First-principles data

With r2SCAN+U, we obtain for Li4Mn3O8 (R-3m) a G of 61 GPa and an elastic modulus of 155 GPa.
Calculations on rubidium hyperoxide (RbO₂) (I4/mmm) with r2SCAN yield a spin polarization ratio at the Fermi energy (absolute value) of 100 %.
With r2SCAN+U+rVV10, we obtain for spinel magnesium manganese(III) oxide (I4₁/amd) a theoretical energy band gap of 1.63 eV.
With HSE06, we obtain for Lu₅Ta₃O₆N₆ (P1) a V/N of 13.2 A^3/atom.
With r2SCAN+rVV10, we obtain for In3SeBr7 (P3m1) a ΔE_f of -0.95 eV/atom.
Calculations on Ti3Ta2Al15 (I4/mmm) with PBE yield a B_0 of 116 GPa.
With r2SCAN, we obtain for Sr₆N₃H₂I (P3̄m1) a ΔE_f of -0.93 eV/atom.
With PBE, we obtain for Cr₂PSe₃Cl₃ (Cc) a mass density of 3.60 g/cm^3, a signed distance to the hull of all other phases (positive above) of 22 meV per atom and a cohesive energy of 3.34 eV/atom.
Calculations on Pt7Sb (Fm-3m) with r2SCAN yield a ΔE_f of -0.10 eV/atom.
Calculations on Pb(AsF₆)F (P1̄) with r2SCAN+rVV10 yield a ΔE_f of -2.49 eV/atom.
Calculations on Au₂As₂O₇ (Imm2) with r2SCAN yield a V/N of 16.5 A^3/atom.
Calculations on MnPtCl₆ (R3̄) with r2SCAN yield a theoretical minimum direct band gap of 1.47 eV.
With r2SCAN, we obtain for CaNiBi (Pnma) (no spin) a ΔE_f of -0.50 eV/atom.
With r2SCAN+rVV10, we obtain for strontium perchlorate (Sr(ClO₄)₂) (Fddd) a magnetization M of 0.00 μB/atom.
With r2SCAN, we obtain for BaCu2S2 (P-3m1) a V/N of 20.1 A^3/atom. When BaCu2S2 (Pnma) is measured, the volume is 19.67 Å³/atom (diffraction).
Calculations on BeZrN₂ (P3m1) with PBE yield a ΔE_f of -1.16 eV/atom.